First-principles data

crystal & symmetry & case & functional & remark & result & expt. \\
\hline
cubic barium zirconate & #221 & - & PET-MAD-S 1.6 (machine-learned potential) & - & volume 14.8 Å³ per atom & volume 14.73 Å³/atom (diffraction) \\
Pt3 Zn1 & - & film with its surfaces parallel to the (111) planes, thickness ≈ 9 Å, Ga substituted for the outermost Zn & PBEsol & - & mean distance to the nearest neighbour 2.708 Å; height between the outermost atoms 6.784 Å; distance from a replaced site to the nearest atom of the rest of the film 2.737 Å & - \\
Cu2 S3 Se1 Sn1 Zn1 & #1 & - & rev-vdW-DF2 & - & formation energy -0.49 eV per atom & - \\
Ga6 S2 Se1 Te3 & - & freestanding sheet & PBEsol & - & highest zone-centre vibration of the computed cell 311.8 cm⁻¹ & - \\
Pb4SnSe4Te & R3m & - & MACE-MPA-0 (machine-learned potential) & without LO-TO splitting & highest zone-center phonon 160 cm⁻¹ & - \\
Mo2 Te8 Ti1 W1 & #8 & Bi dopant on a Te site (site 2 of 4), 1-in-16 replacement & rVV10 & doubtful: the average over energy may be far from the value at the Fermi level itself, and can even change the other way & density of states within about 0.4 eV of the Fermi level 0.450 states/eV per atom & - \\
Br2 I4 Pb2 Sn1 & #156 & Te dopant on a Br site (next to 3 Pb), 1-in-8 replacement & PBE+D3(BJ) & - & substitution energy 2.46 eV & - \\
Bi5 Ga1 In4 & #119 & (1 0 0) surface, t_film = 7.2 Å & WC & doubtful: it includes the strain energy of another functional's geometry & surface energy 0.37 J/m² & - \\
Ag1 Mg1 Zn1 & #63 & - & r2SCAN & doubtful: the cell and its end members may not have kept one structure & energy of mixing from AgZn2 and AgMg2 in the P63/mmc structure -65.22 meV/atom & - \\
Ga1 Hf2 Si1 & #31 & (1 0 0) surface, t_film = 7.4 Å & PBEsol & - & mean distance to the nearest neighbour 2.585 Å; distance between the film's outermost nuclei 6.044 Å & - \\
AuCuSn2 & P-3m1 & Hg substituting for Au, 11.1% Hg & PBEsol & - & lattice constant a 4.252 Å; lattice constant c 5.236 Å; mean distance from the doped site to its 8 nearest neighbours 2.850 Å; change in volume per atom 1.028 % & - \\
C2 Hg1 Pb1 Ti4 & #187 & (11-20) surface, t_film = 4.7 Å & r2SCAN & - & theoretical band gap 0.00 eV & - \\